Computed values

formula	space group	theory	remark	result	measured
Ti3Ta2C4	C2/m	r2SCAN meta-GGA	-	modulus of elasticity in shear 156 GPa; Young's modulus of elasticity 382 GPa	-
Mn2Pd9Cd	P4/mmm	r2SCAN meta-GGA	-	largest atomic magnetic moment 4.18 Bohr magnetons; magnetization 0.00 T; magnitude of the spin polarization at the Fermi level 0.00 %; lowest energy among non-FM spin configurations, referenced to FM -8 meV per magnetic atom	-
MgNiFeRuO6	R3	r2SCAN meta-GGA	-	average volume per atom 10.1 Å3/atom	-
ZrSi2N4	P3_1	r2SCAN meta-GGA	-	magnetic moment 0.00 μB per atom	-
ordered Zr0.5Ti0.5O2	Cmmm	HSE06 hybrid DFT	-	theoretical bandgap 3.68 eV	Zr0.5Ti0.5O2 (alloy, Pbcn): band gap = 3.65 eV (diffuse reflectance at room temperature)
Ni4Pd3Cu	P4mm	r2SCAN meta-GGA	-	mass density 10.34 g/cm^3; energy above the convex hull of competing phases 60 meV/atom; cohesive energy (E_coh) 4.33 eV per atom; DOS at the Fermi level 0.83 per eV per atom	-
CaSnN2(110) slab	I-42d	r2SCAN+rVV10	may be polar	γ_surf 1.55 J/m2	-
silver aluminum oxide (AgAlO2)	P4_2/mcm	r2SCAN meta-GGA	-	average volume per atom 14.3 Å3/atom	AgAlO2 (P63/mmc): volume = 11.09 Å³/atom (diffraction)